LuCrO3 (Pnma): calculated and measured properties

### Néel temperature
| source | value | notes |
|---|---|---|
| r2SCAN+U | 49 K | calculated |
| lab | 112 K | orthorhombic perovskite, Pnma |
| lab | 112.4 K | - |

### Static dielectric constant
| source | value | notes |
|---|---|---|
| r2SCAN+U and HSE06 | 15.6 | calculated |
| lab | 20 | polycrystal, impedance spectroscopy |